Sr3In2O6 (I4/mmm), (001) in-plane biaxial strain of -0.75%; DFT-HSE06; computed smallest direct gap 3.250 eV
Pb2HfO4 (I4/mmm), on the lattice of Ba2HfO4; DFT (LDA); computed smallest direct gap 1.781 eV
LiIrSn2O6 (R3); HISS; computed smallest direct gap 3.108 eV
CdF2 (Pnma); DFT-r2SCAN; computed smallest direct gap 3.713 eV; vs experiment: CdF2 (Fm-3m): smallest direct gap 8.7 eV
Ca2HfTiO6 (I4/m), +2.4% uniaxial strain along [100]; QSGW; computed smallest direct gap 5.795 eV
Sc2VAsO8 (Amm2), +2.25% biaxial strain in the (001) plane, other dimensions held; evGW0@r²SCAN; computed smallest direct gap 6.286 eV; median energy of the optical transitions 10.71 eV
Ca6SO2Br6 (P-31m); DD-RSH-CAM; computed smallest direct gap 6.368 eV
MgHg2Zn3Te6 (Cm); DFT-PBEsol; computed smallest direct gap 0.384 eV